Simulation summary

Compound  Symmetry  System  Method  Volume [Å³/atom]  experimental value
Ge₃C  P-4m2, No. 115  -  GFN1-xTB (tight binding)  18.3  -
ReAl2  P63/mmc  -  PET-OMat-S (machine-learned potential)  16.6  -
sylvite (KCl)  -  at 8 GPa  PET-OMAD-S (machine-learned potential)  23.9  KCl (Fm-3m) at ambient pressure: volume 30.94 Å³/atom (diffraction)
CaGaSiH  P3m1, No. 156  -3% biaxial strain in the (0001) plane  r²SCAN  16.4  unstrained CaGaSiH (P3m1): volume 17.26 Å³/atom (diffraction)
wurtzite BeO  P63mc  -  PBE+D3(BJ)  6.9  volume 6.90 Å³/atom (diffraction)
D022 VAl₃  -  -  PET-OMAD-S (machine-learned potential)  14.4  -
rock-salt NaCl  Fm-3m  at 2 GPa  AM05  21.4  NaCl (Fm-3m) at ambient pressure: volume 22.19 Å³/atom (diffraction)
cubic BaF2  Fm-3m  -1.2% uniaxial strain along [001]  PBEsol  19.4  unstrained BaF2 (Fm-3m): volume 19.86 Å³/atom (diffraction)
WRu₂Pt  Fm-3m, No. 225  -  PET-MAD-S 1.6 (machine-learned potential)  14.7  -
rock salt CaSe  -  -  PBE+D3(BJ)  25.3  -
calcite (CaCO₃)  -  -  PBE  12.7  volume 12.14 Å³/atom (diffraction)
2H-LiNbS2  P63/mmc  -  PBEsol  15.3  volume 15.49 Å³/atom (diffraction)
rock-salt NbC  Fm-3m  at 1.5 GPa  RPBE  11.3  NbC (Fm-3m) at ambient pressure: volume 11.16 Å³/atom (diffraction)
zinc-blende CdTe  F-43m  +3% biaxial strain in the (001) plane  revPBE+D3(BJ)  34.6  unstrained CdTe (F-43m): volume 34.01 Å³/atom (diffraction)
ordered Mg₀.₅Zn₀.₅O  R3m, No. 160  +1.5% uniaxial strain along [11-20]  PBE+D3  12.3  -
O3-NaRhO2  R-3m  -  PBEsol  10.8  volume 10.75 Å³/atom (diffraction)
CsRbPdC₂  P3m1, No. 156  -  PBEsol  27.2  -
L11 PtCu  -  -  MEAM (force field)  13.8  -
Y₃PbS₄  Pm-3m, No. 221  -  PET-OMAD-S (machine-learned potential)  21.7  -
CaAl₂Si₂  P-3m1, No. 164  -  optB88-vdW  21.1  volume 21.11 Å³/atom (diffraction)
MgO  Fm-3m  -  LDA  9.0  volume 9.34 Å³/atom (diffraction)
YNiSb  F-43m  at 2 GPa  PBEsol  20.2  YNiSb (F-43m) at ambient pressure: volume 20.96 Å³/atom (diffraction)
zinc-blende ZnS  F-43m  -1.2% biaxial strain in the (001) plane  r²SCAN  19.4  unstrained ZnS (F-43m): volume 19.78 Å³/atom (diffraction)
ScAlAs₂  P-4m2, No. 115  -  PBEsol  25.3  -
antiperovskite CdCNi₃  Pm-3m, No. 221  -  PBE  11.5  -
antifluorite Li₂O  -  at 4 GPa  LDA  7.3  Li2O (Fm-3m) at ambient pressure: volume 8.23 Å³/atom (diffraction)
Mg₂TiSnO₆  R3, No. 146  -  LDA+U  10.7  -
face-centered cubic Ag  -  -  LAK  19.4  volume 17.06 Å³/atom (diffraction)
cristobalite-type BPO₄  -  -  MACE-MPA-0 (machine-learned potential)  11.1  volume 10.38 Å³/atom (diffraction)
alpha-quartz SiO₂  P3₁21, No. 152  -0.5% biaxial strain in the (0001) plane  PBE  13.2  unstrained SiO2 (P3121): volume 12.62 Å³/atom (diffraction)
fluorite CaF₂  -  -  r²SCAN  13.5  volume 13.59 Å³/atom (diffraction)
GaAl₂P₃  P3m1, No. 156  -  PBEsol  20.4  -